Simulation summary

Task: estimate the DFT-HSE06 result for Hf<sub>2</sub>N<sub>2</sub>Te (space group #71).
Answer: computed E<sub>g</sub> 1.5 eV

Task: estimate the DFT-HSE06 result for KNa<sub>2</sub>O<sub>4</sub>P (space group #31).
Answer: computed E<sub>g</sub> 6.0 eV

Q: What does DD-r²SCANH with spin-orbit coupling give for Cs2TiSnW2O8(AsO4)2 (space group P3)?
A: The computed E<sub>g</sub> is 6.1 eV.

Task: estimate the r²SCAN+rVV10 result for S<sub>2</sub>ScTl (space group #166).
Answer: computed E<sub>g</sub> 1.0 eV
As measured, S2ScTl (P63/mmc) has a band gap of 1.51 eV (optical).

Q: What does r²SCAN+rVV10 give for Sb<sub>2</sub>Se<sub>2</sub>Te (space group #160)?
A: The computed E<sub>g</sub> is 0.6 eV.

Q: What does GW (G₀W₀@r²SCAN) give for chalcopyrite MgSiN2 (space group I-42d)?
A: The computed E<sub>g</sub> is 5.5 eV.
In experiments on MgSiN2 (Pna21), the band gap is 5.6 eV (X-ray emission and absorption).

Task: estimate the DD-r²SCANH with spin-orbit coupling result for rock-salt CsH (space group Fm-3m).
Answer: computed E<sub>g</sub> 4.7 eV
Measurements on it find a band gap of 4.4 eV (at zero pressure).

Task: estimate the DFT-HSE06 result for PbSe<sub>2</sub>Sr (space group #166).
Answer: computed E<sub>g</sub> 2.1 eV

Q: What does DFT-r2SCAN give for Cu<sub>4</sub>S<sub>5</sub>SeSi<sub>2</sub> (space group #1)?
A: The computed E<sub>g</sub> is 1.5 eV.

Q: What does DFT-HSE06 give for Mg2GeO4 (space group Fd-3m)?
A: The computed E<sub>g</sub> is 5.2 eV.
As measured, Mg2GeO4 (spinel, Fd-3m) has an optical gap of 5.1 eV (film, spectroscopic ellipsometry).

Task: estimate the DFT-HSE06 result for Be<sub>7</sub>C<sub>2</sub>N<sub>2</sub> (space group #115).
Answer: computed E<sub>g</sub> 2.8 eV

Task: estimate the DFT-HSE06 result for AlRhO3 (space group C2/m).
Answer: computed E<sub>g</sub> 3.4 eV

Q: What does DFT-HSE06 give for Cs<sub>2</sub>IrNaPd<sub>3</sub>Te<sub>6</sub> (space group #166)?
A: The computed E<sub>g</sub> is 1.2 eV.

Q: What does DFT-HSE06 give for Ga<sub>3</sub>H<sub>2</sub>Li<sub>2</sub>N<sub>3</sub> (space group #160)?
A: The computed E<sub>g</sub> is 3.5 eV.

Task: estimate the DFT-HSE06 result for ZnSiO<sub>3</sub> (zinc metasilicate) (space group #4).
Answer: computed E<sub>g</sub> 5.5 eV

Q: What does TASK give for BaSe<sub>2</sub> (barium diselenide) (space group #194)?
A: The computed E<sub>g</sub> is 2.2 eV.